Computed values

EV93 gives CdZn4S3Te2 in Imm2 a calculated direct band gap of 1.404 eV.
HSE06 gives Ba₄SbBr₅ in C2/m, #12 a calculated direct band gap of 2.354 eV.
LDA predicts that a 2D form of Bi₂In₂Sb₂Te₉ in C2/m, #12 (1 monolayer) has a calculated direct band gap of 0.685 eV.
HSE06 gives gallium diiodide(100) surface in C2, #5 (8.2 Å slab) a calculated direct band gap of 3.562 eV.
HSEsol predicts that rubidium tin trichloride(100) surface in P2₁/m, #11 (22.0 Å slab) has a calculated direct band gap of 4.043 eV.
HSEsol gives ordered MgS₀.₂Te₀.₈(100) surface in I-4m2, #119 (9.0 Å slab) (remark: doubtful: the cells may differ in a second way, such as a distortion that only some of them made, so their differences needn't come from the stated change) a calculated direct band gap of 3.150 eV.
Experiment gives Cd0.6Zn0.4Te (alloy, F-43m) a band gap of 1.84 eV (film, 4.5 K, exciton photoluminescence plus binding energy). r²SCAN predicts that ordered Cd₀.₆Zn₀.₄Te in Cm, #8 has a calculated direct band gap of 1.310 eV.
HSE06 gives ordered Mg₀.₇₅Zn₀.₂₅O in Cm, #8 a calculated direct band gap of 4.315 eV.
In experiments on bulk BaCuSF (P4/nmm), the band gap is 3.2 eV (optical measurement). r2SCAN+D4+SOC gives barium copper sulfur fluoride(100) surface in P4/nmm, #129 (12.1 Å slab) a calculated direct band gap of 2.122 eV.
As measured, bulk Ag2ZnSiS4 (Pc) has an optical gap of 3.28 eV. PBEsol gives the (110) surface of Ag2ZnSiS4 in Pmn21 (10.0 Å film) a calculated direct band gap of 1.953 eV.
PBEsol gives the (110) surface of KTiPSe5 in C2/m (13.5 Å film) a calculated direct band gap of 0.958 eV.
HSEsol+SOC gives beta-NaFeO2-type cadmium germanium nitride(010) surface (6.9 Å slab) a calculated direct band gap of 2.393 eV.
PBEsol predicts that the (110) surface of cesium hexafluoroplatinate(IV) in Fm-3m, #225 (9.5 Å slab) has a calculated direct band gap of 2.453 eV.
GW (G₀W₀@PBE) predicts that a 2D form of ZrSn₂S₆ in P-31m, #162 (2 layers thick) has a calculated direct band gap of 2.186 eV.
HISS+SOC gives LaHCl2 in R3m a calculated direct band gap of 6.339 eV.
HSE06 predicts that ordered GeS₀.₅Te₀.₅(110) surface in P2₁/m, #11 (13.1 Å slab) has a calculated direct band gap of 1.235 eV.